Computed values

* triclinic Cs8Fe8SnGe15O48 (P1): r2SCAN+U volume 18.0 Å³/atom
* LaTa3W2MoS12 (P21/m), gap: HSE06, wavelength: 343, thickness: 500: an independent-particle absorption spectrum with spin-orbit coupling (r2SCAN, with HSE06's shift) computed height of the onset of absorption above the band gap with spin-orbit coupling 0.26 eV, refractive index at 343 nm with spin-orbit coupling 3.03, birefringence at 343 nm with spin-orbit coupling 0.137
* triclinic Bi2CuSbO4(TeO3)2 (P-1): DFT (r2SCAN) volume 14.7 Å³/atom
* trigonal MgIn4Te4 (P-3m1): r2SCAN+rVV10 formation energy -0.48 eV/atom
* WTeSe (Pnnm): hybrid DFT (HSE06) computed band gap 1.51 eV
* CaAl2O4 (P21/m), (001) surface: DFT (r2SCAN) surface energy 1.29 J/m2
* triclinic ZnGa23Nb5PO48 (P1): hybrid DFT (HSE06) computed band gap 1.72 eV
* CaCu5 (P6/mmm): DFT (r2SCAN) bulk modulus 104 GPa
* monoclinic ZnHPTeO6 (P2_1): hybrid DFT (HSE06) computed band gap 4.91 eV
* hexagonal CsTh2As3 (P-6m2): r2SCAN+rVV10 bulk modulus 50 GPa
* orthorhombic TlCaVO4 (Pnma): DFT (r2SCAN) magnetic moment 0.00 μB/atom
* orthorhombic InGa3N4 (Pmc2_1): hybrid DFT (HSE06) computed least direct gap 2.19 eV, computed band gap with spin-orbit coupling 2.19 eV [experiment: In0.25Ga0.75N (alloy, wurtzite, P63mc): band gap = 2.71 eV (film, spectroscopic ellipsometry)]
* orthorhombic CuInSnS4 (Imma), neutral Cu-site vacancy (V_Cu), at the Cu-rich extreme: DFT (r2SCAN) formation energy 1.14 eV
* orthorhombic Sm3SbO7 (Cmcm): DFT (r2SCAN) formation energy -3.17 eV/atom
* FeOF (Cmmm): r2SCAN+U magnetic moment 0.00 μB/atom
* Pd2Sn3 (P63/mmc), (0001) surface: DFT (r2SCAN) work function 4.06 eV
* orthorhombic ScNiGe(101) (Pnma): DFT (r2SCAN) (remark: on (101), nearest to Ni) energy of CH4's fragments side by side in r2SCAN -0.94 eV
* monoclinic PbGaF7 (P2_1), Ag interstitial (Ag_i): DFT (r2SCAN) (remark: may include the filling of a band) binding energy of one added Ag atom 0.87 eV
* Nb7Mo4ReO32 (P1), (02-1) surface: DFT (r2SCAN) surface energy 0.54 J/m2
* tetragonal UCo2B2(103) (I4/mmm), ISPIN = 1: DFT (PBEsol) work function 3.63 eV
* Zr3Pt2C2 (R-3m), (0001) surface, sites: 2: the study of adsorption in the RPA (on RPBE's orbitals and structures) energy of CO on one atom less that at its best other site, in the RPA 0.42 eV
* triclinic ScTi5N4 (P-1): DFT (r2SCAN) magnetic moment 0.00 μB/atom
* trigonal CdAs2O6 (P-31m): DFT (r2SCAN) formation energy -1.41 eV/atom
* triclinic La7Ti8Sb8AsO48 (P1): hybrid DFT (HSE06) density 5.47 g/cm³, energy above competing phases 34 meV/atom